[DFT-HSE06] CrCl₃ (chromium(III) chloride), isolated sheet: maximum local spin moment = 2.988 μ_B
[DFT-PBE] tetragonal Hf₄MnSb (P4/mcc, no. 124): maximum local spin moment = 0.000 μ_B
[DFT-PBE] Cs2LiCoF6 (R-3m): maximum local spin moment = 3.093 μ_B
[PBE+U] orthorhombic CsF₁₀Mn₂Rb (Pmc2₁, no. 26): maximum local spin moment = 2.960 μ_B
[DFT-r2SCAN] orthorhombic Ba₂CoO₆Sc₂ (Fmmm, no. 69): maximum local spin moment = 2.330 μ_B
[DFT-r2SCAN] tetragonal Ca₂FFeO₃ (P4/nmm, no. 129): maximum local spin moment = 3.910 μ_B
[DFT-PBE] orthorhombic Ag₂NiPd (Pmmm, no. 47): maximum local spin moment = 0.440 μ_B
[DFT (LDA)] CoBr₂ (cobalt(II) bromide), isolated sheet: maximum local spin moment = 0.814 μ_B
[PBE+U] monoclinic O₁₂SnV₄ (C2, no. 5): maximum local spin moment = 0.000 μ_B
[DFT-PBE] MnCo4In (P63mc): maximum local spin moment = 3.470 μ_B
[PBE+U] monoclinic F₁₀Mg₂MnV (P2₁/c, no. 14): maximum local spin moment = 3.820 μ_B
[DFT-r2SCAN] triclinic NaMnO₂ (sodium manganese dioxide) (P-1, no. 2), +0.5% uniaxial strain along [001]: maximum local spin moment = 3.220 μ_B [measured: unstrained NaMnO2 (P-1): ordered moment 2.92 μB (for Mn, neutron powder diffraction)]